First-principles data

## γ-yttrium disilicate
Boltzmann equation in r2SCAN results
r2SCAN BTE coherent share of κ_lat at 300 K: 6.47 %
κ_ph anisotropy ratio (max/min, 300 K, r2SCAN-BTE): 1.23
300 K lattice thermal conductivity (LTC) in the lowest-κ direction from r2SCAN Boltzmann transport calculations: 5.33 W/(m·K)
average phonon broadening relative to mode frequency at 300 K from the BTE with the r2SCAN functional: 1.78 %
directionally averaged lattice thermal conductivity κ_L at 300 K from the r2SCAN phonon BTE: 5.87 W/(m·K)
expt.: Y2Si2O7 (C2/m): thermal conductivity 5.4 W/(m K) (295 K)

## Si29C31 in Cm, No. 8
r²SCAN results
remark: without LO-TO splitting
maximum zone-center phonon frequency (no LO-TO splitting): 964 1/cm

## tetragonal thallium indium diselenide
r2SCAN+rVV10 results
total magnetic moment per atom: 0.00 Bohr magnetons per atom

## Sb2PTeI in R3m
rev-vdW-DF2 results
computed direct gap E_g^dir: 0.31 eV